First-principles data

formula & space group & method & volume [Å^3/atom] & lab value \\
\hline
Cl4RuY4 & C2/c & r2SCAN+rVV10 & 26 & - \\
Cr$_{2}$Se$_{3}$ & R$\bar{3}$c, rhombohedral & r²SCAN & 20 & Cr2Se3 (R-3): volume = 19.49 Å³/atom (diffraction) \\
ordered Mg$_{2}$Ge$_{0.5}$Si$_{0.5}$ & P4/mmm, tetragonal & r²SCAN & 21 & - \\
C10H12CuN4O4 & P21/c & r2SCAN+rVV10 & 9 & - \\